Task: estimate the M06-SX result for monoclinic BaCF [C2/m, #12].
Answer: calculated band-gap energy 4.74 eV

Task: estimate the PBEsol+D3(BJ) result for monoclinic Na2PbGeSe4 [Cm, #8] (+2.25% equibiaxial strain in (010)).
Answer: calculated band-gap energy 1.14 eV

Q: What does B1WC give for GeSi3 [P3m1] (at 4 GPa)?
A: The calculated band-gap energy is 1.00 eV.

Task: estimate the r²SCANh result for tetragonal ordered HgSn0.5Si0.5P2 [I-4, #82].
Answer: calculated band-gap energy 1.33 eV

Task: estimate the HSE06 result for monoclinic barium bismuth oxide [C2/m, #12] (+2% equibiaxial strain in (001)).
Answer: calculated band-gap energy 0.65 eV

Task: estimate the HSE06+D3(BJ) result for monoclinic As2Se3 [P21/c] (-2% uniaxial strain along [001]).
Answer: calculated band-gap energy 1.60 eV
Measurements on unstrained As2Se3 (monoclinic, P21/c) find an optical gap of 2.0 eV (single crystal, 10 K, direct-transition fit to absorption edge).

Q: What does HISS give for orthorhombic Ni2CuAl3 [Cmmm, #65]?
A: The calculated band-gap energy is 0.00 eV.

Task: estimate the PBE0 result for monoclinic MgBeCd4Se2Te4 [C2, #5] ([010] axis strained uniaxially by -1%).
Answer: calculated band-gap energy 2.41 eV

Q: What does SCAN give for cubic LiVOsGe [F-43m, #216] (in the LiVOsSi lattice)?
A: The calculated band-gap energy is 0.32 eV.

Task: estimate the r²SCAN50 result for monoclinic K2LiScI5Br [Cm, #8].
Answer: calculated band-gap energy 6.22 eV

Task: estimate the HSE06 result for hexagonal BaAgP [P-6m2, #187] ([0001] axis strained uniaxially by -3%).
Answer: calculated band-gap energy 0.75 eV

Q: What does rSCAN give for tetragonal magnesium gallium selenide (MgGa2Se4) [P-42m, #111]?
A: The calculated band-gap energy is 1.70 eV.
In experiments on MgGa2Se4 (defect chalcopyrite-like, tetragonal, I-4), the band gap is 2.96 eV (powder, 300 K, UV-Vis-NIR diffuse reflectance).

Task: estimate the GW (G0W0 from PBE) result for tetragonal Rb2HgSe2 [I4/mmm, #139] (in the K2HgSe2 lattice).
Answer: calculated band-gap energy 3.26 eV

Q: What does DD-r²SCANH give for Mg2SnS3O [Cm] (+3.6% shear strain between [001] and [010])?
A: The calculated band-gap energy is 1.98 eV.

Task: estimate the DD-RSH-CAM result for tetragonal Ag2RbPS4 [I-42m, #121] (in the Na2RbPS4 lattice).
Answer: calculated band-gap energy 2.62 eV

Task: estimate the DD-r²SCANH result for trigonal SrMgS2O8 [P-3m1, #164].
Answer: calculated band-gap energy 10.27 eV

Q: What does mBJ give for orthorhombic ordered Si0.5Sn0.5 [Pmma, #51] (ε_biax = +3.6% in the (001) plane, all other strains zero)?
A: The calculated band-gap energy is 0.00 eV.

Q: What does LDA give for trigonal Rb2AgRhH6 [P-3m1, #164] (-4.5% equibiaxial strain in (0001))?
A: The calculated band-gap energy is 2.12 eV.

Task: estimate the AM05 result for tetragonal SrAuIn2Ge [I4mm, #107] ([110] axis strained uniaxially by +1%).
Answer: calculated band-gap energy 0.00 eV

Q: What does WC give for orthorhombic TiPt4Al [Cmmm, #65]?
A: The calculated band-gap energy is 0.00 eV.

Q: What does r²SCAN give for Ag2Cu2Sn [I4mm]?
A: The calculated band-gap energy is 0.00 eV.

Q: What does BLYP give for layered perovskite strontium pyroniobate [Cmc21, #36]?
A: The calculated band-gap energy is 2.75 eV.
In the lab, it shows a band gap of 4.0 eV (layered perovskite).

Q: What does HSE06 give for orthorhombic YBi3O4Se2 [Amm2, #38] (-0.5% equibiaxial strain in (001))?
A: The calculated band-gap energy is 2.16 eV.

Q: What does HSEsol give for rhombohedral Zr2GaC [R-3m, #166]?
A: The calculated band-gap energy is 0.00 eV.

Task: estimate the LDA result for orthorhombic WTiMo2Te8 [Pmm2, #25] (pressurized to 1.5 GPa).
Answer: calculated band-gap energy 0.00 eV

Task: estimate the r²SCAN result for Al2BAs3 [P3m1].
Answer: calculated band-gap energy 0.70 eV

Task: estimate the DD-RSH-CAM result for Cs4AuCuAs2 [C2/m].
Answer: calculated band-gap energy 2.00 eV

Task: estimate the DD-RSH-CAM result for monoclinic KNaZn3O4 [Cm, #8].
Answer: calculated band-gap energy 4.60 eV

Task: estimate the optB88-vdW result for tetragonal BaMnSb [P4/nmm, #129] (remark: not the ground state).
Answer: calculated band-gap energy 0.00 eV

Q: What does MS-B86bl give for rhombohedral YTlSe2 [R-3m, #166]?
A: The calculated band-gap energy is 1.47 eV.

Q: What does PBEsol give for rhombohedral Sn2HfSiO6 [R3, #146] (ε_biax = -3% in the (0001) plane, all other strains zero)?
A: The calculated band-gap energy is 1.53 eV.

Task: estimate the TASK result for cubic LiRbKAs [F-43m, #216].
Answer: calculated band-gap energy 1.42 eV